Simulation summary

At the DFT-PBEsol level, CaZrO3 (P3m1) shows a theoretical smallest valence-to-conduction band gap at the same k-point of 3.674 eV.
According to SevenNet-0 (machine-learned potential), the (100) surface plane of ordered HgSe0.8Te0.2 (I-4m2, tetragonal) (8.8-Å-thick slab) has a surface energy σ of 0.06 J/m2.
At the WC level, the (11-20) surface plane of InGaS3 (R3c, rhombohedral) (12.7-Å-thick slab) (remark: doubtful: the cells may differ in a second way, such as a distortion that only some of them made, so their differences needn't come from the stated change) shows a theoretical energy band gap of 1.38 eV. Experiment gives bulk InGaS3 (P61) a band gap of 2.73 eV (imaging spectroscopic ellipsometry).
According to r²SCAN+SOC, Si2CGe (Pmc21) has an electronic DOS in a window of about ±0.4 eV centered on the Fermi energy of 0.070 states/eV per atom.
At the LDA (VWN) level, the (11-20) surface plane of AlB2-type ThAl2 (11.0-Å-thick slab) shows an electronic DOS in a window of about ±0.2 eV centered on the Fermi energy of 0.706 states/eV per atom.
According to DFT-PBE, Si substituting for Ga in In3GaO6 (R3) (1 in 4) has an a-axis length of 5.447 Å, a c-axis lattice parameter of 14.43 Å, a mean distance between the dopant and its 6 nearest neighbours of 1.867 Å and a relative change in volume per atom of -0.427 %.
According to DFT-PBEsol, the (11-20) surface plane of ordered Cd0.5Hg0.5Se (P3m1, trigonal) (8.7-Å-thick slab) has a theoretical energy band gap of 1.07 eV.
According to DFT-PBE, the (101) surface plane of Ta2Co (I4/mcm, tetragonal) (3.9-Å-thick slab) has a surface energy σ of 2.74 J/m2.